| Formula | Symmetry | System | Theory | Result | expt. |
|---|---|---|---|---|---|
| Ir2SrP2 | I4/mmm, tetragonal | -1.5% uniaxial strain parallel to [110] | r²SCAN | cell length a 3.917 Å; lattice constant c 12.09 Å; D_calc 9.559 g/cm3; avg. NN distance rNN 2.531 Å; shortest center-to-vertex distance in the Sr coordination polyhedron 3.240 Å; longest Sr bond length in the first coordination shell 3.602 Å | - |
| SrCaCo4N4 | I422 | - | r²SCAN | cell length a 5.983 Å; lattice constant c 8.042 Å; D_calc 4.839 g/cm3; avg. NN distance rNN 1.979 Å | - |
| Nb2TaHfO8 | C2/m, monoclinic | - | r²SCAN | cell length a 9.763 Å; lattice parameter b 6.092 Å; lattice constant c 4.849 Å; D_calc 7.754 g/cm3; avg. NN distance rNN 2.025 Å; ∠(a, c) of the conventional cell 90.85 deg | - |
| FeLaMg2Ba | P4/mmm, tetragonal | -1% equibiaxial strain in (001) | r²SCAN | cell length a 5.339 Å; lattice constant c 4.901 Å; D_calc 4.526 g/cm3; avg. NN distance rNN 2.773 Å; shortest center-to-vertex distance in the Fe coordination polyhedron 2.450 Å; longest Fe bond length in the first coordination shell 2.669 Å | - |
| Ga2AgPSe2 | I-4m2, tetragonal | - | r²SCAN | cell length a 3.911 Å; lattice constant c 18.25 Å; D_calc 5.191 g/cm3; avg. NN distance rNN 2.436 Å | - |
| ordered Al0.5In0.5B4P3Sb2 | Pm, monoclinic | +1% uniaxial strain parallel to [010] | HSE06 | cell length a 6.141 Å; lattice parameter b 3.589 Å; lattice constant c 14.93 Å; D_calc 4.589 g/cm3; avg. NN distance rNN 2.066 Å; shortest center-to-vertex distance in the Sb coordination polyhedron 2.199 Å | - |
| Pb4SnS2Se3 | R-3m | -1% biaxial strain in the (0001) plane | r²SCAN | cell length a 4.246 Å; lattice constant c 53.08 Å; D_calc 7.505 g/cm3; avg. NN distance rNN 3.000 Å; shortest center-to-vertex distance in the Pb coordination polyhedron 2.987 Å; longest Pb bond length in the first coordination shell 3.073 Å | - |
| HgPb3Te4 | P4/mmm, tetragonal | external pressure of 6 GPa | r²SCAN | cell length a 4.384 Å; lattice constant c 12.44 Å; D_calc 9.257 g/cm3; avg. NN distance rNN 3.073 Å; shortest center-to-vertex distance in the Hg coordination polyhedron 3.054 Å; longest Hg bond length in the first coordination shell 3.100 Å | - |
| Cu3Ag2Ru | P3m1, trigonal | +2.4% equibiaxial strain in (0001) | PBEsol | cell length a 2.743 Å; lattice constant c 12.91 Å; D_calc 10.02 g/cm3; avg. NN distance rNN 2.594 Å; shortest center-to-vertex distance in the Ag coordination polyhedron 2.700 Å; longest Ag bond length in the first coordination shell 2.839 Å | - |
| ordered Cd0.2Zn0.8Se0.6Te0.4 | Cm, monoclinic | -0.8% equibiaxial strain in (001) | HSE06 | cell length a 13.83 Å; lattice parameter b 4.172 Å; lattice constant c 10.39 Å; D_calc 5.482 g/cm3; avg. NN distance rNN 2.525 Å; shortest center-to-vertex distance in the Se coordination polyhedron 2.471 Å | - |
| Ga5NAs3Sb | R3m, rhombohedral | - | r²SCAN | cell length a 3.930 Å; lattice constant c 48.43 Å; D_calc 5.454 g/cm3; avg. NN distance rNN 2.327 Å | - |
| ordered Sr0.5Ca0.5Pt2Sb2 | P4mm, tetragonal | +4.5% equibiaxial strain in (001) | r²SCAN | cell length a 4.891 Å; lattice constant c 9.942 Å; D_calc 9.738 g/cm3; avg. NN distance rNN 2.818 Å; shortest center-to-vertex distance in the Sb coordination polyhedron 2.612 Å; longest Sb bond length in the first coordination shell 2.735 Å | - |
| TaNb | Pmm2 | - | PBEsol | cell length a 4.626 Å; lattice parameter b 4.629 Å; lattice constant c 6.574 Å; D_calc 12.92 g/cm3; avg. NN distance rNN 2.835 Å | - |
| Be4CsAs3 | P4/mmm, tetragonal | +1.5% uniaxial strain parallel to [001] | HSE06 | cell length a 3.786 Å; lattice constant c 10.56 Å; D_calc 4.320 g/cm3; avg. NN distance rNN 2.455 Å; shortest center-to-vertex distance in the Be coordination polyhedron 2.253 Å; longest Be bond length in the first coordination shell 2.940 Å | - |
| Al3IrTa2 | P6_3/mmc, hexagonal | external pressure of 4 GPa | r²SCAN | cell length a 5.096 Å; lattice constant c 7.988 Å; D_calc 11.74 g/cm3; avg. NN distance rNN 2.618 Å; shortest center-to-vertex distance in the Ta coordination polyhedron 2.859 Å; longest Ta bond length in the first coordination shell 3.154 Å | - |
| ordered Ba0.5Sr0.5Zr0.5Ti0.5O3 | F-43m, cubic | - | r²SCAN | cell length a 8.129 Å; D_calc 5.688 g/cm3; avg. NN distance rNN 2.166 Å; shortest center-to-vertex distance in the Sr coordination polyhedron 2.875 Å; longest Sr bond length in the first coordination shell 2.875 Å | - |
| GaZnHf4N2 | P-6m2, hexagonal | +1% uniaxial strain parallel to [11-20] | r²SCAN | cell length a 3.213 Å; lattice constant c 13.72 Å; D_calc 11.80 g/cm3; avg. NN distance rNN 2.386 Å; shortest center-to-vertex distance in the N coordination polyhedron 2.218 Å; longest N bond length in the first coordination shell 2.248 Å | - |
| RhPbF6 | R-3m, rhombohedral | - | r²SCAN | cell length a 7.248 Å; lattice constant c 7.018 Å; D_calc 6.617 g/cm3; avg. NN distance rNN 2.013 Å | - |
| scheelite-type MoCaO4 | - | -2% equibiaxial strain in (001) | PBEsol | cell length a 5.106 Å; lattice constant c 11.49 Å; D_calc 4.434 g/cm3; avg. NN distance rNN 1.879 Å; shortest center-to-vertex distance in the O coordination polyhedron 1.776 Å; longest O bond length in the first coordination shell 1.776 Å | unstrained MoCaO4 (powellite, I41/a): density = 4.23 g/cm³; unstrained MoCaO4 (scheelite, I41/a): a = 5.226, c = 11.43 Å (298 K, X-ray diffraction) |
| SnGa3Zn4Sr2 | P-4m2, tetragonal | +1.2% equibiaxial strain in (110) | r²SCAN | cell length a 4.403 Å; lattice constant c 11.08 Å; D_calc 5.913 g/cm3; avg. NN distance rNN 2.746 Å; shortest center-to-vertex distance in the Sr coordination polyhedron 3.329 Å; longest Sr bond length in the first coordination shell 3.633 Å | - |
| CdPrCsSe3 | Cmcm, orthorhombic | - | PBEsol | cell length a 4.336 Å; lattice parameter b 15.77 Å; lattice constant c 11.21 Å; D_calc 5.400 g/cm3; avg. NN distance rNN 2.833 Å | a = 4.356, b = 15.747, c = 11.348 Å (153 K, diffraction, on the paper's own axes), density = 5.318 g/cm³ (orthorhombic, 153 K, calculated from X-ray cell) |
| Ce2O2Cl5 | Cmmm, orthorhombic | -2.25% equibiaxial strain in (010) | r²SCAN | cell length a 8.313 Å; lattice parameter b 14.07 Å; lattice constant c 4.026 Å; D_calc 3.452 g/cm3; avg. NN distance rNN 2.441 Å; shortest center-to-vertex distance in the Cl coordination polyhedron 2.761 Å | - |
| Y3CuSe6 | P-1 | +1% uniaxial strain along [001] | r²SCAN | cell length a 4.267 Å; lattice parameter b 6.948 Å; lattice constant c 8.849 Å; D_calc 5.259 g/cm3; avg. NN distance rNN 2.623 Å; shortest center-to-vertex distance in the Y coordination polyhedron 2.842 Å | - |
| Mo3Ti5 | P4/mmm, tetragonal | -0.75% uniaxial strain parallel to [001] | r²SCAN | cell length a 3.231 Å; lattice constant c 12.44 Å; D_calc 6.740 g/cm3; avg. NN distance rNN 2.683 Å; shortest center-to-vertex distance in the Ti coordination polyhedron 2.646 Å; longest Ti bond length in the first coordination shell 3.285 Å | - |